Crystal  Symmetry  Case  Functional  Remark  Result  experiment
ordered InSiTe0.5S2.5  Cm  -  rVV10  -  average volume per atom 24 Å³ per atom  -
ordered PbS0.25Se0.5Te0.25  P2/m  under biaxial strain of -0.8% in the (001) plane  DFT (PBEsol)  -  strain energy 0.681 meV atom⁻¹; mean biaxial stress (tension positive) -0.507 GPa  -
rock-salt yttrium nitride  -  +3% strain applied along the [001] axis  HSE06 hybrid DFT  without LO-TO splitting  highest phonon wavenumber at q = 0 (without LO–TO splitting) 234 cm-1  -
Sr3Ag2Mg2P4  P-3m1  under biaxial strain of +1% in the (10-10) plane  r2SCAN meta-GGA  -  average volume per atom 24 Å³ per atom  -
MgPd3Co2  P-3m1  -  HSE06 hybrid DFT  -  softest optical mode frequency at q = 0 (negative if unstable) 109.1 cm-1  -
Ni6InSb  P-6m2  -  PBEsol+DMFT  -  long-time d-shell moment in the paramagnet (maximum over sites) 0.101 Bohr magnetons; largest unscreened (instantaneous) d-shell local moment 0.987 Bohr magnetons; mass enhancement factor 1.571  -
Sc2SnSe  R-3m  on the lattice of Sc2GeSe  HSE06 hybrid DFT  -  calculated electronic band gap 0.0 eV  -
Mn2CoAl3  P4/mmm  -  r2SCAN meta-GGA  -  a-axis lattice constant 2.778 Å; unit-cell edge length c 9.904 Å; D_calc 5.426 g/cm³; average nearest-neighbor distance ⟨d_NN⟩ 2.533 Å  -
α-PbO2-type tin dioxide  Pbcn  -  DSH  -  calculated electronic band gap 4.3 eV  SnO2 (Pbcn): band gap 3.74 eV (film, optical transmission)
Co5Li  P4/mmm  -  HSE06 hybrid DFT  -  calculated electronic band gap 0.0 eV  -
Mo2SSe2Te  P3m1  -  r2SCAN+rVV10+SOC  -  DOS within ~0.2 eV of E_F 0.400 states/eV per atom  -
Mg5InZn  P4/mmm  -  SevenNet-0 (machine-learned potential)  -  softest optical mode frequency at q = 0 (negative if unstable) 69.60 cm-1  -
AgZn2AlTe4  I-42m  -  r2SCAN meta-GGA  -  average volume per atom 30 Å³ per atom  -
TiTaNb6  Amm2  -  r2SCAN meta-GGA  -  calculated electronic band gap 0.0 eV  -
Hf3O  R-3c  -  BEEF-vdW  without LO-TO splitting  highest phonon wavenumber at q = 0 (without LO–TO splitting) 434 cm-1  -
ZnY4Se7  Cm  -  PET-OMat-S (machine-learned potential)  without LO-TO splitting  highest phonon wavenumber at q = 0 (without LO–TO splitting) 215 cm-1  -
Ta3MoN2  P3m1  -  r2SCAN meta-GGA  -  enthalpy of formation -0.7 eV per atom  -
WIr  I41/amd  -  PET-OMAD-S (machine-learned potential)  -  average volume per atom 15 Å³ per atom  WIr (Pmma): volume 14.78 Å³/atom (diffraction)
ZrPdTe4  P-3m1  -  r2SCAN meta-GGA  doubtful  bulk resistivity at room temperature 65 μΩ·cm  -
TlInBi2S4  R-3m  1/1 superlattice  r2SCAN+rVV10+SOC  -  average volume per atom 25 Å³ per atom  -
ordered Mg0.4Cd0.2Zn0.4O  R-3m  -  BEEF-vdW  -  effective mass of electrons 0.23 m_0  -
Cs6OTe2  P-3m1  -  HSE06 hybrid DFT  -  calculated electronic band gap 2.6 eV  -
Y3AlGeO8  Cm  -  r2SCAN meta-GGA  doubtful  harmonic average of the effective mass of holes over crystal directions 2.497 m_0  -
RbBaF3  R3c  -  DFT (PBEsol)  without LO-TO splitting  highest phonon wavenumber at q = 0 (without LO–TO splitting) 360 cm-1  -
zinc oxide  R3m  -  N12  without LO-TO splitting  highest phonon wavenumber at q = 0 (without LO–TO splitting) 549 cm-1  ZnO (P63mc): highest zone-centre phonon 551.7 cm⁻¹ (single crystal, 10 K, inelastic neutron scattering)
CuAgIn2Se2Te2  P1  under +2.25% shear between [010] and [100]  DFT-LDA  -  calculated electronic band gap 0.0 eV  -
ScAgSnS3  Cmc21  -  r2SCAN+rVV10  -  effective mass of electrons 0.48 m_0  -
Li2RbPSe2S2  Fmm2  -  r2SCAN+D4  -  average volume per atom 24 Å³ per atom  -
Ca2PF  Pmmn  +3% biaxial strain parallel to (001), zero out-of-plane strain  DFT (PBEsol)  without LO-TO splitting  highest phonon wavenumber at q = 0 (without LO–TO splitting) 309 cm-1  -
BaAuO4  P-1  at the lattice parameters of BaCuO4  DFT (PBEsol)  -  calculated E_g^dir 0.663 eV  -
Mg4Hg3S6Se  R3m  P = 1 GPa  optB88-vdW  -  average volume per atom 25 Å³ per atom  -
TaRu3Co2  P-6m2  -  rMS-RPBEl  -  net spin moment 0.4 μ_B/atom  -